Compound, Symmetry, Case, Method, Remark, Mean atomic volume [Å^3/atom], measured
Rb₃CuI₂, No. 71, -, HSE03, -, 50.6, -
SiGeBi2Se6, P31m, -, LDA, -, 26.0, -
Ba₂SeH₂, No. 139, -, LDA, -, 22.6, -
InGa₂AlAs₄, No. 38, -, PBEsol+D3(BJ), -, 23.5, -
Nb₂Ni₃RhAl₆, No. 107, at p = 10 GPa, HSE06, -, 12.9, -
Ba4N2BrI, R-3m, -, r²SCANh, -, 30.5, -
TaW₄N₅, No. 38, -, MACE-MPA-0 (machine-learned potential), -, 10.0, -
vacancy-ordered double perovskite Rb₂SnBr₆, -, under biaxial strain of +0.75% in the (001) plane, r²SCAN, -, 34.8, -
Sn₃GeSi₁₀, No. 160, -, r²SCAN, -, 23.2, -
TiAg₂Ga, No. 194, -, PBEsol, -, 16.9, -
chalcopyrite AgAlS₂, No. 122, under biaxial strain of +1.2% in the (110) plane, PBEsol, -, 20.9, unstrained AgAlS2 (I-42d): volume = 20.80 Å³/atom (diffraction)
Ge₂SnS₂Te, No. 8, -, HSE06, -, 24.7, -
PbHg₃SeTe₃, No. 160, -, PET-OMat-S (machine-learned potential), -, 37.9, -
ZrCoGe₂, No. 129, -, LDA, -, 15.4, -
Mg₃TiRh₄, No. 123, -, MACE-MPA-0 (machine-learned potential), -, 15.0, -
CaAu₄Sb₂, No. 166, -, PBEsol, -, 21.5, -
SnIrF₆, No. 148, -, PBEsol, doubtful, 15.0, -
Ba2CuO2I, R-3m, -, PBEsol, -, 26.8, Ba2CuO2I (P21/m): volume = 28.10 Å³/atom (diffraction)
Pt₇Ag, No. 225, -, EAM (force field), -, 15.0, -
Pd3Hg, I4/mmm, -, r²SCAN+SOC, -, 16.1, -
GeSi₃, No. 156, under biaxial strain of -1.2% in the (0001) plane, r²SCAN, -, 20.3, -
ZrHfNbN₃, No. 156, under biaxial strain of -2.25% in the (0001) plane, r²SCAN+SOC, -, 11.2, -
LaAuGa₂, No. 166, -, PET-OMAD-S (machine-learned potential), -, 21.3, -
AlGaPSb, No. 26, -, PET-MAD-S 1.6 (machine-learned potential), -, 24.5, -
CaC₂, No. 136, -, PBEsol, -, 16.8, CaC2 (P-1): volume = 16.32 Å³/atom (diffraction)
Cs₂AgTlF₆, No. 225, -, PBEsol, -, 18.9, -
BaSrBiAsO₆, No. 146, -, PBEsol, -, 14.0, -
La₄Lu, No. 166, at p = 2 GPa, PET-MAD-S 1.6 (machine-learned potential), -, 32.5, -
MgLu2HfO6, R-3, -, PET-OMAD-S+D3(BJ) (machine-learned potential), -, 12.3, -
B31 NiSi, -, -, HISS, -, 11.6, volume = 12.09 Å³/atom (diffraction)
Be₃Zn₂SeTe₄, No. 160, uniaxially strained by -2.25% along [11-20], PBEsol, -, 22.9, -
NaMgAs, No. 129, -, HSE06, -, 22.9, volume = 23.18 Å³/atom (diffraction)